Calculations on InB<sub>3</sub>NP<sub>3</sub> (Pm) (at 6 GPa) with GFN1-xTB (tight binding) yield a volume of 12.7 Å³ per atom.
With MEAM (force field), we obtain for Fe<sub>3</sub>Al<sub>2</sub> (Fdd2) ((010) in-plane biaxial strain of -2.4%) a volume of 12.3 Å³ per atom.
With PBEsol, we obtain for Ni<sub>9</sub>Al<sub>2</sub>Si (P4/mmm) a volume of 10.7 Å³ per atom.
With PBEsol, we obtain for LiSn<sub>2</sub>Cl<sub>5</sub> (P1) a volume of 26.7 Å³ per atom.
With rVV10, we obtain for OsN<sub>3</sub>O<sub>3</sub>Br (P6<sub>3</sub>mc) a volume of 18.8 Å³ per atom.
Calculations on Ti<sub>6</sub>C<sub>3</sub>N (C2) with PET-OMAD-S (machine-learned potential) yield a volume of 11.7 Å³ per atom.
With r2SCAN, we obtain for SrCa<sub>5</sub>Te<sub>6</sub> (C2/m) a volume of 33.5 Å³ per atom.
With HSE06+D3, we obtain for C<sub>14</sub>H<sub>8</sub>S<sub>2</sub> (P2<sub>1</sub>/c) (at 2 GPa) a volume of 9.9 Å³ per atom.
Calculations on WGe<sub>2</sub> (tungsten digermanide) (I4/mmm) ((110) in-plane biaxial strain of -1.2%) with HSE06 yield a volume of 14.6 Å³ per atom.
Calculations on Au4In3Sb (Pmmm) with r2SCAN yield a volume of 22.9 Å³ per atom.
With PET-OMAD-S+D3(BJ) (machine-learned potential), we obtain for Mg2Cd2ZnS5 (P1) (P1 order with 55% unlike pairs) a volume of 22.0 Å³ per atom.
Calculations on Ca<sub>3</sub>SiO (Imma) (-2% axial strain in the [100] direction) with MS-B86bl yield a volume of 21.4 Å³ per atom. In the lab, unstrained Ca3SiO (Pnma) shows a volume of 20.98 Å³/atom (diffraction).
With r2SCAN, we obtain for Co2Cu2In2BiSb (P1) a volume of 17.2 Å³ per atom.
With MACE-MPA-0 (machine-learned potential), we obtain for TaPt2Ni (I4/mmm) a volume of 14.8 Å³ per atom.
With HSE06, we obtain for MgZrPd2 (P4/mmm) a volume of 17.8 Å³ per atom.
With optB88-vdW, we obtain for Ba<sub>2</sub>SrScO<sub>6</sub> (Fm-3m) a volume of 17.2 Å³ per atom.
Calculations on BaLuCuTe<sub>3</sub> (Cmcm) with PBEsol yield a volume of 29.3 Å³ per atom.
With optPBE-vdW, we obtain for KNbS<sub>3</sub> (Amm2) (remark: doubtful: it relaxed to a cell whose proportions differ from the given one's by over 8%) a volume of 25.4 Å³ per atom.
With r2SCAN, we obtain for CdO (cadmium(II) oxide) (F-43m) a volume of 16.5 Å³ per atom. As measured, CdO (Fm-3m) has a volume of 12.94 Å³/atom (diffraction).
With PET-OMAD-S (machine-learned potential), we obtain for YGe (P63/mmc) (started as NiAs type) a volume of 24.7 Å³ per atom.
Calculations on ZrRuSi (Pnma) (+1.2% uniaxial strain along [001]) with PBEsol yield a volume of 15.8 Å³ per atom. As measured, unstrained ZrRuSi (P-62m) has a volume of 15.78 Å³/atom (diffraction).
With revTPSS, we obtain for MgSc2Fe (P4/mmm) (+1% biaxial strain in the (001) plane) a volume of 19.1 Å³ per atom.
With r²SCAN+D3(BJ), we obtain for MoNbS4 (Pmmn) a volume of 18.7 Å³ per atom.
Calculations on H<sub>4</sub>MnAs<sub>3</sub>NS<sub>6</sub> (R3) ((0001) in-plane biaxial strain of +0.75%) with r2SCAN yield a volume of 18.5 Å³ per atom. Measurements on unstrained H4MnAs3NS6 (R3) find a volume of 17.63 Å³/atom (93 K, diffraction).
With MACE-MPA-0 (machine-learned potential), we obtain for MoMn3Te4 (P-43m) a volume of 27.6 Å³ per atom.
Calculations on Pb<sub>3</sub>SnSe<sub>3</sub>Te (Amm2) with N12 yield a volume of 29.9 Å³ per atom.
With MACE-MPA-0 (machine-learned potential), we obtain for UFeGa (P-62m) (+0.8% axial strain in the [0001] direction) a volume of 16.4 Å³ per atom.
Calculations on ordered Sn<sub>0.125</sub>Ge<sub>0.125</sub>Si<sub>0.75</sub> (I-4) ((100) in-plane biaxial strain of +2.4%) with HSE06 yield a volume of 22.6 Å³ per atom.
With r²SCAN+SOC, we obtain for W<sub>2</sub>B (ditungsten boride) (I4/mcm) (at 6 GPa) a volume of 12.1 Å³ per atom. When W2B (I4/mcm) at ambient pressure is measured, the volume is 12.26 Å³/atom (diffraction).
With r²SCAN+D3(BJ), we obtain for CuAs2O4 (P42/mbc) a volume of 14.4 Å³ per atom. As measured, it has a volume of 14.65 Å³/atom (diffraction).
Calculations on SnHg<sub>3</sub>Se<sub>4</sub> (I-42m) (+2% axial strain in the [100] direction) with PBEsol yield a volume of 30.9 Å³ per atom.
Calculations on rock-salt lutetium bismuthide (-1% axial strain in the [001] direction) with PBEsol yield a volume of 28.6 Å³ per atom.